According to MACE-MPA-0 (machine-learned potential), ordered Ga₀.₇₅Al₀.₂₅P (Cm, #8) (remark: without LO-TO splitting) has a highest zone-center phonon frequency of 423 cm⁻¹.
According to DFT-LDA, Ti₃Rh₂Pt (P4/mmm, #123) has a density of states within about 0.2 eV of the Fermi level of 1.166 states/eV per atom.
At the HSE06 hybrid DFT level, Y₃Mg (Pm3̄m, #221) (at the lattice parameters of Y₃Al) shows a density of states within about 0.2 eV of the Fermi level of 1.061 states/eV per atom and a mean Fermi velocity of 2.875 10⁵ m/s.
According to r2SCAN meta-GGA, BaScGeF (P4/nmm, #129) (biaxial ε_∥ = +2%, (110) plane) has an energy relative to the unstrained cell of 5.107 meV/atom and a mean in-plane stress, positive in tension of 1.569 GPa.
According to r2SCAN meta-GGA, CaZnSn (P6₃mc, #186) (1 GPa) has a lowest optical phonon at the zone centre (negative if imaginary) of 92.44 cm⁻¹.
At the rVV10 level, HP1-SiS2 (P21/c) shows a volume of 23 Å³ per atom. Experiment gives SiS2 (I-42d) a volume of 21.34 Å³/atom (diffraction).
According to PET-OMat-S (machine-learned potential), CaSiP₂ (I4̄2d, #122) has a formation energy of -0.7 eV per atom.
According to WC, CdSnO₃ (Cmcm, #63) (at the lattice parameters of SrSnO₃) (remark: doubtful: the gap is so narrow that the bands may be crossed or inverted) has a calculated band gap of 0.1 eV. As measured, unstrained CdSnO3 (Pnma) has an optical gap of 3.0 eV (at an unstated temperature).
According to MS1, K2VI3F (Immm) (remark: doubtful: it includes the strain energy of another functional's geometry) has a formation energy of -1.7 eV per atom.
At the HSE06 hybrid DFT level, ZrIr₂SSe₅ (Cm, #8) shows a calculated band gap of 0.0 eV.
At the r2SCAN+D3(BJ) level, La₂Sc₂InN₅ (R3m, #160) shows a volume of 14 Å³ per atom.
At the MACE-MPA-0 (machine-learned potential) level, Zn2Sc3InO8 (R-3m) shows an elastic constant C44 of 55.12 GPa, a Poisson's ratio (Hill average) of 0.312, a longitudinal speed of sound in a polycrystal of 6.976 km/s, a transverse speed of sound in a polycrystal of 3.643 km/s and an elastic Debye temperature of 523.0 K.
At the DFT (PBEsol) level, Eu₂Cu₂In (Immm, #71) shows a bulk modulus of 56 GPa.
At the HISS+SOC level, K₂AuBr₂Cl₂ (Cmmm, #65) (biaxial ε_∥ = -1.5%, (001) plane) shows a lowest optical phonon at the zone centre (negative if imaginary) of 46.75 cm⁻¹.
According to RS-DDH, ZrSi₄C₅ (P3m1, #156) (at the lattice parameters of TiSi₄C₅) has a calculated smallest direct gap of 1.589 eV.
According to r2SCAN meta-GGA, ordered AlSb₀.₆As₀.₄ (Cm, #8) (+2.25% (001) biaxial strain, out-of-plane dimension fixed) (remark: without LO-TO splitting) has a highest zone-center phonon frequency of 331 cm⁻¹.